crystal  space group  observed  theory  rigidity modulus [GPa]  tensile modulus [GPa]
Sr3LaSi8  P-4m2  -  r²SCAN  45  110
Ca2AlGe3  Pnma, no. 62  -  r²SCAN  36  89
LiIr  P-6m2  -  r²SCAN  67  176
Mg4MnTe4Se  I-4, no. 82  -  r2SCAN+rVV10  14  37
In3SbSe6  C2/m, no. 12  -  r2SCAN+rVV10  8  22
Y2PbTe  I41/amd, no. 141  -  r2SCAN+rVV10  36  91
CuMgP2O7  P-1  -  r2SCAN+U  64  163
SrPdIn  Pnma, no. 62  -  r²SCAN  24  62
La3Ni4  Cmcm, no. 63  -  r2SCAN+rVV10  21  59
Cu2In2SeS3  C2, no. 5  -  r²SCAN  26  70
Ca3NiMnO6  R-3c, no. 167  -  r²SCAN  80  200
LiSc4Al3  Im-3m, no. 229  -  r²SCAN  50  122
Pd5Se4  P21/c, no. 14  -  r²SCAN  30  82
ScZr3N4  Pm-3m  -  r²SCAN  170  418
SrAl9ZrO15(BO3)  P63/m, no. 176  -  r²SCAN  125  312
TlGaTe2  I4/mcm, no. 140  -  r2SCAN+rVV10  17  43
SrBi6V4O20  P-1, no. 2  -  r²SCAN  31  76
half-Heusler FeTiTe  -  -  r2SCAN+rVV10  85  217
MnPd6Tl  I4mm, no. 107  -  r²SCAN  44  120
CdPb2As2  R-3m, no. 166  -  r2SCAN+rVV10  19  50
R-Nb2O5  C2/m, no. 12  Nb2O5 (P2/m): shear modulus = 58.5 GPa (polycrystal, 295 K, sonic resonance); Nb2O5 (phase not stated): Young's modulus = 150 GPa (ceramic, 293 K, hot pressed, approximate value)  r²SCAN  55  148
scheelite-type BaWO4  I41/a  -  r²SCAN  26  69
LaYAl4  F-43m  -  r²SCAN  51  125
Mg2HgZnS4  I-42m, no. 121  -  r2SCAN+rVV10  21  58